1. Ta₆NbCo₆ [R3̄m, no. 166], (101̄1) facet, slab thickness = 8.4 Å: DFT-r2SCAN surface energy γ 3.22 J/m^2
2. Au₅Ag₂Cu [I4/mmm, no. 139], (100) facet, slab thickness = 10.0 Å: DFT-HSE06 work function Φ 4.65 eV
3. TiMoS₂Se₂ [P3m1, no. 156], Fᵢ× defect, supercell of 24 atoms: r²SCAN+D3(BJ) (remark: doubtful: the cell, or its vacuum, may be too small for this result) maximum atomic displacement in the host lattice 0.749 angstrom
4. NbW₂C₃ [P6̄m2, no. 187], B_C defect (next to 6 W), substituted fraction x = 1/12: DFT-r2SCAN energy of substitution 0.94 eV
5. CaSnO₃ (calcium stannate) [R3̄, no. 148]: rigid-ion Morse (force field) cell volume per atom 13.4 Å³ per atom; vs experiment: volume = 13.29 Å³/atom (diffraction)
6. GdCu4In [F-43m], neutral Gd vacancy, 24-atom cell: PBEsol+SOC (remark: doubtful) net spin magnetic moment per cell 21.32 μB, maximum site-projected spin moment 6.767 μB, maximum absolute local orbital moment 0.043 μB
7. La₂GeI₂ [R3̄m, no. 166]: HSE06+D3 cell parameter a 4.477 angstrom, lattice constant c 32.93 angstrom, mass density 5.265 g/cm³, average nearest-neighbor distance ⟨dNN⟩ 3.165 angstrom, mean layer spacing 10.98 angstrom; vs experiment: a = 4.465, c = 32.591 Å (3-layer polytype, diffraction)
8. MoSn2O6 [P42/mnm]: HISS maximum site-projected spin moment 1.313 μB
9. tetragonal strontium hafnate [I4/mcm, no. 140], Ta_Sr defect, substituted fraction x = 1/8: MACE-MPA-0 (machine-learned potential) energy of substitution 6.37 eV
10. BeZnS2 [Pmn21]: DFT-PBEsol Voigt–Reuss–Hill shear modulus 47.00 GPa, aggregate Young's modulus Y (VRH) 119.4 GPa, ν_VRH 0.270, longitudinal wave velocity of the polycrystalline aggregate 6.554 km/s, transverse sound velocity vt of the polycrystalline aggregate 3.678 km/s, elastic Debye temperature θD 478.2 K
11. Sc₃Ru₂In₃ [P31m, no. 157], V_Sc× defect, 24-atom cell, chemical potentials of the pure elements: DFT-PBEsol defect formation energy 3.32 eV
12. CdS (cadmium sulfide) [Pmmn, no. 59], (010) facet, slab thickness = 19.1 Å: DFT-r2SCAN ionization potential 6.19 eV; vs experiment: CdS (P63mc): ionisation energy = 7.26 eV (photoemission)
13. Ag₂Al [Cm, no. 8]: HISS calculated band gap 0.00 eV
14. NiBi₂ [Pa3̄, no. 205], (001) facet, slab thickness = 9.7 Å: DFT-r2SCAN average nearest-neighbor distance ⟨dNN⟩ 2.634 angstrom, distance between the top and bottom atomic planes of the slab 7.940 angstrom, closest atom–atom distance 2.585 angstrom
15. TiAl2 [I41/amd], Sb substituting for Al (next to 8 Al and 4 Ti), 1 in 16: DFT-PBEsol N(E) within ~0.4 eV of EF 0.516 states/eV per atom
16. ordered SrGa₁.₅Al₂.₅ [C222, no. 21]: DFT-r2SCAN N(E) within ~0.4 eV of EF 0.235 states/eV per atom
17. Hf₄CuZn [P4/mcc, no. 124]: DFT-HSE06 calculated band gap 0.00 eV
18. RbAmCO5 [P63/mmc]: EV93 (remark: doubtful) N(E) within ~0.4 eV of EF 0.425 states/eV per atom, spin polarization near the Fermi level 100 %
19. Ga3Al2As5 [I-4m2], (100) surface, 8.0 Å film: DFT-r2SCAN E_vac − E_CBM 4.01 eV
20. Ti₄MoNi [P4/mmm, no. 123], V_Mo× defect, supercell of 24 atoms: DFT-r2SCAN N(E) within ~0.4 eV of EF 1.230 states/eV per atom
21. Co2Pt2Ni3 [C2/m], (100) surface, 4.0 Å film: DFT-HSE06 (remark: doubtful: the cells may be in different spin or electronic states, so their differences needn't come from the stated change) magnetic moment per atom 1.15 μ_B/atom
22. HgP₂ [Cm, no. 8], (112̄0) facet, slab thickness = 10.0 Å: HISS+SOC (remark: doubtful: it includes the strain energy of another functional's geometry) surface energy γ 0.36 J/m^2
23. IrNiCu₄ [P4/mmm, no. 123], (110) facet, slab thickness = 9.2 Å: DFT-PBEsol surface energy γ 2.27 J/m^2
24. Ra₂TeF₂ [I4/mmm, no. 139], As_Te defect, substituted fraction x = 1/5: DFT-PBEsol (remark: doubtful: differences from other cells or methods may come from unequal k-meshes, smearings or other settings) maximum site-projected spin moment 0.272 μB
25. TiV₂Si₆ [C222, no. 21], (001) facet, slab thickness = 19.1 Å: DFT-r2SCAN surface energy γ 2.33 J/m^2
26. Ag₂ZnF₅ [Cmcm, no. 63], (001) facet, slab thickness = 10.6 Å: r²SCAN+D3(BJ) N(E) within ~0.2 eV of EF 0.631 states/eV per atom
27. ordered MgHf₀.₅Zr₀.₅Rh₂ [P4/mmm, no. 123], Ta_Hf defect, substituted fraction x = 1/4: DFT-HSE06 N(E) within ~0.4 eV of EF 0.239 states/eV per atom
28. ZrSnSe₄ [C2/m, no. 12]: WC (remark: doubtful: it includes the strain energy of another functional's geometry) E_f -0.79 eV per atom
29. Na₄H₈InBO₈Cl₂ [P4̄m2, no. 115]: mBEEF cell volume per atom 11.6 Å³ per atom
30. LaAu₂In [P6₃/mmc, no. 194], (101̄0) facet, slab thickness = 12.5 Å: AM05 N(E) within ~0.2 eV of EF 0.636 states/eV per atom
31. LaYAg2 [Fm-3m]: DFT-r2SCAN cell parameter a 7.454 angstrom
32. Mn₃Co₂ [C2/c, no. 15], (001) facet, slab thickness = 11.7 Å: optPBE-vdW (remark: doubtful) calculated band gap 0.00 eV